Computed values

Be2Zn [Fd-3m] by N12 (remark: without LO-TO splitting) → highest optical phonon frequency at Γ 845 cm-1
LuSbI6 [C2] by optB88-vdW (remark: without LO-TO splitting) → highest optical phonon frequency at Γ 159 cm-1
BaAlGaB2O7 [R3], +2.4% [11-20] uniaxial strain by GGA-PBEsol (remark: without LO-TO splitting) → highest optical phonon frequency at Γ 1279 cm-1
Nb3Ru4Cu [I4/mmm], -3.6% biaxial strain in the (001) plane, other dimensions held by GGA-PBEsol (remark: without LO-TO splitting) → highest optical phonon frequency at Γ 296 cm-1
K4IClBr2 [I-4], under biaxial strain of +1.5% in the (001) plane by GGA-PBEsol (remark: without LO-TO splitting) → highest optical phonon frequency at Γ 147 cm-1
SnSiC [P-3m1], uniaxial [1-100] strain of +3%, laterally clamped by GGA-PBEsol (remark: without LO-TO splitting) → highest optical phonon frequency at Γ 824 cm-1
CdInPTe [R3m] by PET-OMAD-S (machine-learned potential) (remark: without LO-TO splitting) → highest optical phonon frequency at Γ 285 cm-1
EuC2 [I4/mmm] by GGA-PBEsol (remark: without LO-TO splitting) → highest optical phonon frequency at Γ 1730 cm-1 [experimental value: EuC2 (C2/c): highest zone-centre phonon = 1837 cm⁻¹ (powder, Raman)]
CaMg2P2 [P-3m1], uniaxial [0001] strain of -3.6%, laterally clamped by GGA-PBEsol (remark: without LO-TO splitting) → highest optical phonon frequency at Γ 335 cm-1
Mg2EuAs2 [P-3m1] by r²SCAN (remark: without LO-TO splitting) → highest optical phonon frequency at Γ 273 cm-1
CdI2-type TiTe2 by DFT-LDA (remark: without LO-TO splitting) → highest optical phonon frequency at Γ 278 cm-1
NaLi4NBr2 [R-3m] by GGA-PBEsol (remark: without LO-TO splitting) → highest optical phonon frequency at Γ 669 cm-1
Zn2Ge2P2SbAs [P1], under biaxial strain of +1.6% in the (001) plane by HSE (remark: without LO-TO splitting) → highest optical phonon frequency at Γ 370 cm-1
ZrAuIn [F-43m] by GGA-PBEsol (remark: without LO-TO splitting) → highest optical phonon frequency at Γ 177 cm-1
Ag2CdSnBr6 [R3] by r²SCAN (remark: without LO-TO splitting) → highest optical phonon frequency at Γ 153 cm-1
In3SbSe2 [I4/mmm], +2.4% uniaxial strain along [110] by MACE-MPA-0 (machine-learned potential) (remark: without LO-TO splitting) → highest optical phonon frequency at Γ 129 cm-1